At the DFT-HSE06 level, AuNaSnZn₂ (space group I4mm, #107) shows a cell volume per atom of 21.0 Å³ per atom. Measurements on unstrained AgCNO (P21/m) find a volume of 14.89 Å³/atom (diffraction). According to r2SCAN+D3(BJ)-ATM, AgCNO (space group P2₁/m, #11) (-3% uniaxial strain along [100]) has a cell volume per atom of 14.1 Å³ per atom. According to PET-OMAD-S (machine-learned potential), scheelite-type RbTcO4 (space group I41/a) (remark: without LO-TO splitting) has a top zone-centre optical mode of 923 cm-1. According to PET-OMat-S (machine-learned potential), GaAl4N2P3 (space group I-4m2) has a lowest Γ-point phonon frequency excluding acoustic modes (imaginary reported as negative) of 91.84 cm-1. According to DFT (LDA), H₆PdRb₂ (space group Fm3̄m, #225) (remark: without LO-TO splitting) has a top zone-centre optical mode of 1973 cm-1. At the evGW0@r2SCAN level, sodium cyanide (NaCN) (space group Pnma, #62) shows a computed bandgap of 10.94 eV. At the r2SCAN+SOC level, Au2SnSb (space group R3m) shows a density of states N(E) averaged over approximately E_F ± 0.2 eV of 0.442 states/eV per atom and a Fermi-surface average of v_F of 9.482 10⁵ m/s. At the DFT-HSE06 level, theta-manganese mononitride (-3% uniaxial strain along [110]) shows a cell volume per atom of 9.4 Å³ per atom. At the DFT-r2SCAN level, Cs₂InO₄Tl (space group P2/m, #10) shows an average ε_∞ of 4.651 and a static refractive index n(0) averaged over directions of 2.157. At the DFT-r2SCAN level, Hf₃Sn (space group Pm3̄m, #221) (remark: doubtful) shows a density of states N(E) averaged over approximately E_F ± 0.2 eV of 0.752 states/eV per atom. At the AM05 level, Hf2Cr3Mn (space group R-3m) (+3.6% uniaxial strain along [11-20]) shows a cell volume per atom of 14.2 Å³ per atom. In experiments on unstrained Ge3N4 (Fd-3m), the refractive index is 2.4 (Brillouin scattering combined with laser ultrasonics). According to DFT-r2SCAN, beta-germanium nitride (-2% biaxial strain in the (10-10) plane) has a lowest Γ-point phonon frequency excluding acoustic modes (imaginary reported as negative) of 112.7 cm-1, an average ε_∞ of 4.700 and a static refractive index n(0) averaged over directions of 2.168. Measurements on K2PtS2 (Immm) find a volume of 23.82 Å³/atom (diffraction). At the DFT-PBEsol level, K₂PtS₂ (space group Cmc2₁, #36) shows a cell volume per atom of 24.3 Å³ per atom. At the DFT (LDA) level, AlO₄W (space group P2₁/c, #14) shows a density of states N(E) averaged over approximately E_F ± 0.4 eV of 0.462 states/eV per atom. According to r2SCAN-L, Co₃MoRh₃Ti (space group P4̄m2, #115) has a density of states N(E) averaged over approximately E_F ± 0.2 eV of 0.751 states/eV per atom. At the r2SCAN+D3(BJ) level, BiGaS₆Sb₂ (space group R3m, #160) shows a density of 5.107 g/cm^3, an average nearest-neighbor distance of 2.638 angstrom, a unit-cell parameter a of 3.825 angstrom, a lattice parameter c of 55.02 angstrom and a ⟨d⟩ from the Ga site to its 6 NNs of 2.579 angstrom.